{"compound": "Co4RuZr", "space_group": "F-43m, cubic", "system": "-2% equibiaxial strain in (001)", "method": "SevenNet-0 (machine-learned potential)", "volume [Å³ per atom]": 12.6}
{"compound": "ZrYSbO6", "space_group": "P-31c, trigonal", "method": "DFT (r2SCAN)", "energy relative to the P312 order [meV/atom]": -3.116}
{"compound": "HfFeBC", "space_group": "P4/nmm", "system": "+4.5% biaxial strain in the (001) plane, other dimensions held", "method": "OFR2", "remark": "not the ground state", "net magnetic moment [μB per atom]": 0.31}
{"compound": "Pb3PtBa", "space_group": "I4mm, tetragonal", "method": "DFT (r2SCAN)", "remark": "doubtful", "density of states within about 0.2 eV of the Fermi level [states/eV per atom]": 0.353}
{"compound": "Ti5Rh", "space_group": "C2/m", "method": "DFT (r2SCAN)", "shortest distance from Rh to its first shell of neighbours [Å]": 2.610, "longest distance from Rh to its first shell of neighbours [Å]": 3.338}
{"compound": "Rb3CrTe4", "space_group": "I-43m", "system": "-1.5% biaxial strain in the (001) plane", "method": "PBEsol+SOC", "remark": "doubtful: the run may have ended in a false, metastable or unconverged electronic or spin state", "net magnetic moment [μB per atom]": 0.13}
{"compound": "IrSr6O", "space_group": "P-31m, trigonal", "method": "hybrid DFT (HSE06)", "calculated band gap [eV]": 0.00}
{"compound": "CS2 (carbon disulfide)", "space_group": "P63/mmc, hexagonal", "method": "DFT (LDA)", "volume [Å³ per atom]": 12.7}
{"compound": "Zr9Pd11", "space_group": "I4/m", "system": "at 8 GPa", "method": "SevenNet-0 (machine-learned potential)", "volume [Å³ per atom]": 17.8}
{"compound": "NbGeAs", "space_group": "P4/nmm, tetragonal", "method": "SevenNet-l3i5 (machine-learned potential)", "formation energy [eV per atom]": -0.46}
{"compound": "Ga3Au3S3Te2Se", "space_group": "Cm, monoclinic", "method": "DFT (PBEsol)", "density [g/cm³]": 7.083, "mean distance to the nearest neighbour [Å]": 2.414, "lattice constant a [Å]": 6.861, "lattice constant b [Å]": 11.86, "lattice constant c [Å]": 7.512, "β of the conventional cell [°]": 109.2}
{"compound": "Co3Ag3Mo2", "space_group": "Amm2, orthorhombic", "system": "in the Mo2Ru3Co3 lattice", "method": "DFT (PBEsol)", "mean distance to the nearest neighbour [Å]": 2.448, "mean distance from the Ag site to its 12 nearest neighbours [Å]": 2.631}
{"compound": "ordered In0.5Ga0.5As0.25Sb0.75", "space_group": "P4mm, tetragonal", "method": "DFT (PBEsol)", "density of states within about 0.2 eV of the Fermi level [states/eV per atom]": 0.578}
{"compound": "Aurivillius-phase barium bismuth niobate", "method": "TASK", "calculated band gap [eV]": 2.31, "measured": "band gap 3.3 eV (tetragonal)"}
{"compound": "ordered In0.25Ga0.75S", "space_group": "R3m, rhombohedral", "system": "4 GPa", "method": "rev-vdW-DF2", "volume [Å³ per atom]": 21.0}
{"compound": "Ag4Mg5Tl", "space_group": "P4/mmm", "system": "+3% biaxial strain in the (001) plane", "method": "DFT (r2SCAN)", "remark": "doubtful", "energy relative to the unstrained cell [meV/atom]": 8.491}
{"compound": "Pt7Mo", "space_group": "P-6m2, hexagonal", "method": "DFT (PBEsol)", "lowest optical phonon at the zone centre (negative if imaginary) [cm⁻¹]": 51.52}
{"compound": "paraelectric thiourea (CH4N2S)", "system": "4.5 GPa", "method": "PET-OMAD-S+D3(BJ) (machine-learned potential)", "remark": "without LO-TO splitting", "highest zone-center phonon frequency [cm⁻¹]": 3367, "measured": "CH4N2S (Pnma) at ambient pressure: highest zone-centre phonon 3377 cm⁻¹ (powder, FTIR transmission)"}
{"compound": "CuSnBi", "space_group": "P-43m", "method": "PET-OMat-S (machine-learned potential)", "bulk modulus [GPa]": 55}
{"compound": "C8H6N2S6", "space_group": "P21/c, monoclinic", "system": "2 GPa", "method": "r²SCAN+D3(BJ)", "mean electron effective mass [electron masses]": 0.46}
{"compound": "Al2GaAs3", "space_group": "P3m1, trigonal", "method": "DFT (r2SCAN)", "bulk modulus [GPa]": 75}
{"compound": "Sn2NiF6", "space_group": "P-3", "system": "spins alternating (10-11) planes", "method": "hybrid DFT (HSE06)", "calculated band gap [eV]": 4.74}
{"compound": "Be3N2 (beryllium nitride)", "space_group": "P63/mmc, hexagonal", "system": "+1.5% equibiaxial strain in (0001)", "method": "DFT (r2SCAN)", "mean electron effective mass [electron masses]": 0.35}
{"compound": "Be2HgZnSeTe3", "space_group": "Pmm2", "method": "DFT (r2SCAN)", "bulk modulus [GPa]": 55}